DFT results

MoSSe in P-3m1 by MACE-MPA-0+D3(BJ) (machine-learned potential) -> G_VRH 37.05 GPa, Hill-averaged Young's modulus 94.33 GPa, c11 243.1 GPa, c12 52.18 GPa, c13 20.55 GPa, c33 69.59 GPa
GaAlB3N5 in R3m, +0.75% biaxial strain in the (11-20) plane by PET-OMat-S (machine-learned potential) -> strain energy Es 1.479 meV per atom, half-trace of the in-plane stress tensor (compression negative) 4.134 GPa
ordered In₀.₅Al₁.₅O₃ in R3, (101̄0) biaxial strain, ε = +1.5% by PBE0@PBE -> computed smallest direct gap 5.810 eV
C1 Li4 Sr1 Te1 in R3m by PET-OMat-S (machine-learned potential) (remark: without LO-TO splitting) -> maximum zone-center phonon frequency (no LO-TO splitting) 496 cm-1
Nb1 S1 Se1, freestanding sheet by rSCAN -> density of states within about 0.2 eV of the Fermi energy 0.879 states/eV per atom
As1 S1 Se2 Tl3 in Cm, (001) biaxial strain, ε = +1.5% by DFT-PBEsol -> maximum first-shell bond length around arsenic 2.428 angstrom, out-of-plane strain normal to (001) -1.587 %
B1 Ga1 In1 N3 in P3m1 by HSE06@PBE -> computed smallest direct gap 1.808 eV
Al2 O6 Sr1 Ti1 in R32, pressurized to 7.5 GPa by PW91 (remark: doubtful) -> CBM effective mass 1.92 mₑ
θ-Al2O3 in C2/m, +1.6% biaxial strain in the (001) plane by DFT-PBE -> volume 9.9 Å³/atom; vs measured: unstrained Al2O3 (C2/m): volume 9.37 Å³/atom (diffraction)
SrPd5 in P6/mmm by PET-OMAD-S (machine-learned potential) -> volume 18.1 Å³/atom; vs measured: volume 18.37 Å³/atom (diffraction)
Mo2 Se8 Ta1 W1 in P6̄m2 by DFT (LDA) (remark: doubtful) -> density of states within about 0.4 eV of the Fermi energy 0.195 states/eV per atom
As1 Bi1 O4 in Cmmm by DFT-PBE -> volume 13.3 Å³/atom; vs measured: As1 Bi1 O4 (P21/c): volume 13.35 Å³/atom (diffraction)
Bi1 Ga1 Lu2 O6 in P6̄m2 by revTPSS -> computed smallest direct gap 2.931 eV
PtNiGeSi in Pm by DFT-PBE -> volume 14.6 Å³/atom
Mn1 Zn1 in Pm3̄m by PET-OMat-S (machine-learned potential) -> K0 86 GPa
F1 Rb1 in Fm3̄m by DFT (LDA) (remark: without LO-TO splitting) -> maximum zone-center phonon frequency (no LO-TO splitting) 174 cm-1; vs measured: highest zone-centre phonon 156 cm⁻¹ (far-infrared reflection)
C1 O8 Si2 Sn1 in C2 by PBE0 -> computed smallest direct gap 5.754 eV
ordered Cd₀.₅Zn₀.₅SnO₂ in Imm2 by r²SCAN+rVV10 (remark: doubtful: it includes the strain energy of another functional's geometry) -> formation enthalpy -1.27 eV per atom
ordered Hf₀.₂₅Zr₀.₅Ti₀.₂₅O₂ in I4̄ by revTPSS -> CBM effective mass 2.74 mₑ
Au1 Cu3 Sb4 in P2/m by PET-OMAD-S (machine-learned potential) -> K0 90 GPa
TaSbO5 in Pm, at 6 GPa by DFT (r2SCAN) (remark: doubtful) -> computed smallest direct gap 3.365 eV
TiMoCN in P3m1, -1% uniaxial strain along [1-100] by DFT-PBE -> volume 10.2 Å³/atom
SrZrO3 in Pm-3m, on the lattice of SrTiO3 by GW (G₀W₀@LDA) -> computed E_gap 5.51 eV
Mn2 Si2 Sm1 in I4/mmm, (001)-plane biaxial strain: -3%, cell clamped out of plane by PBEsol+U -> density of states within about 0.2 eV of the Fermi energy 1.065 states/eV per atom, spin polarization P close to the Fermi level 48.60 %, largest atomic spin magnetic moment 5.445 μ_B
simple cubic As by r²SCAN+D3(BJ) (remark: doubtful: it includes the strain energy of another functional's geometry) -> relative energy vs. the Cmce polymorph 99.02 meV per atom
Al2 O5 Si1 in C2/c by PET-MAD-S 1.6+D3(BJ) (machine-learned potential) -> G_VRH 156.1 GPa, Hill-averaged Young's modulus 387.1 GPa, relative energy vs. the P1̄ polymorph 76.40 meV per atom; vs measured: Al2 O5 Si1 (sillimanite, Pnma): shear modulus 91.5 GPa (single crystal, 298 K, isotropic average), Young's modulus 235.9 GPa
ordered CrHf₀.₅Zr₀.₅N₂ in Cmmm, (001) biaxial strain, ε = -4.5% by WC -> computed E_gap 0.00 eV
2H-SiC in P63mc, +0.75% shear strain between [1-100] and [0001] by DFT-PBEsol -> hole conductivity effective mass (directional harmonic mean) 0.721 mₑ, strain energy Es 0.272 meV per atom, shearing stress 1.125 GPa; vs measured: unstrained SiC (phase not stated): hole mass 1 m_e (mean value)
InBN2 in P3m1 by DFT-PBE -> hole conductivity effective mass (directional harmonic mean) 0.233 mₑ
Al1 Ga2 In1 N3 P1 in Pm, (001) biaxial strain, ε = -1% by DFT (LDA) -> volume 13.8 Å³/atom
rhombohedral BaTiO₃ in R3m, +0.8% [0001] uniaxial strain by GW (G₀W₀@LDA) -> computed E_gap 4.06 eV; vs measured: unstrained BaTiO3 (tetragonal perovskite): band gap 3.2 eV (approximate value)
C3 Hf1 Ta2 in I4/mmm by DFT-PBEsol -> density of states within about 0.2 eV of the Fermi energy 0.292 states/eV per atom